DFT results

intermetallic Tm6InPb in Fm-3m, #225 by r2SCAN -> cell volume per atom 27 A^3/atom
NaMnCrF6 in R-3 by PBE -> cell volume per atom 14 A^3/atom; vs observed: NaMnCrF6 (P321): volume = 12.98 Å³/atom (diffraction)
lanthanum chromium technetium oxide (La5Cr3Tc3O18) in P1, #1 by r²SCAN+U -> cell volume per atom 12 A^3/atom
calcium titanium nickel silicide (Ca2Ti2Ni3Si3) in Pm, #6 by PBE -> cell volume per atom 18 A^3/atom
Mg2PO5H in P-1, #2 by PBE -> cell volume per atom 11 A^3/atom
sodium iron fluoride (Na2FeF6) in P42/mnm, #136 by r²SCAN+U -> cell volume per atom 13 A^3/atom
titanium manganese silicide (Ti2MnSi2) in C2/m, #12 by r2SCAN -> cell volume per atom 14 A^3/atom
intermetallic Fe2Co2RhIr3 in R3m, #160 by r2SCAN -> cell volume per atom 13 A^3/atom
bismuth indium oxide (BiInO3) in Pnma, #62 by HSE06+D3 -> cell volume per atom 13 A^3/atom; vs observed: volume = 13.99 Å³/atom (diffraction)
Al2GeO5 in C2/c by r2SCAN -> cell volume per atom 9 A^3/atom
U3O8 in P-62m by r2SCAN -> cell volume per atom 15 A^3/atom; vs observed: U3O8 (C222): volume = 15.08 Å³/atom (diffraction)
thorium nickel hydride (ThNi2H4) in P6/mmm, #191 by r2SCAN -> cell volume per atom 10 A^3/atom
K2Ba2W3O12 in P1 by PBEsol -> cell volume per atom 20 A^3/atom
Mn2SbO6 in P42/mnm by r²SCAN+rVV10 -> cell volume per atom 10 A^3/atom
intermetallic LuPaPt2 in P21/m, #11 by r2SCAN -> cell volume per atom 22 A^3/atom
uranium rhodium arsenide (URh2As2) in P4/nmm, #129 by r2SCAN -> cell volume per atom 18 A^3/atom